First-principles data

crystal	space group	system	experiment	method	remark	highest optical phonon frequency at Γ [1/cm]
palladium diphosphide	C2/c	-	-	MACE-MPA-0 (machine-learned potential)	without LO-TO splitting	417
SrNi2As2	I4/mmm	+3% biaxial strain in the (001) plane	-	PET-MAD-S 1.6 (machine-learned potential)	without LO-TO splitting	221
B3 zinc oxide	-	[001]–[110] shear strain: +3.6%	ZnO (P63mc): highest zone-centre phonon 552 cm⁻¹ (the silent B1 mode, at 10 K, by inelastic neutron scattering, on a single crystal)	PBE+D4+U	without LO-TO splitting	395
O1-NiO2	P-3m1	+0.75% biaxial strain in the (0001) plane	-	LDA	without LO-TO splitting	654